Calculated properties

According to vdW-DF-cx, CdSiP2 (I-42d) has a modulus of elasticity in shear (isotropic) of 38.8 GPa, a tensile modulus (isotropic) of 100 GPa, an effective isotropic Poisson ratio of 0.294, a C<sub>11</sub> of 121 GPa, a C<sub>12</sub> of 60.3 GPa and a C<sub>13</sub> of 66.3 GPa.

At the r²SCAN0 level, åkermanite (Ca<sub>2</sub>MgSi<sub>2</sub>O<sub>7</sub>) shows a modulus of elasticity in shear (isotropic) of 42.6 GPa, a tensile modulus (isotropic) of 112 GPa, an effective isotropic Poisson ratio of 0.315, a C<sub>11</sub> of 166 GPa, a C<sub>12</sub> of 92.3 GPa and a C<sub>13</sub> of 56.6 GPa. Experimentally, it has a C11 of 175 GPa (295 K, piezoelectric resonance) and a C13 of 66 GPa (295 K, piezoelectric resonance).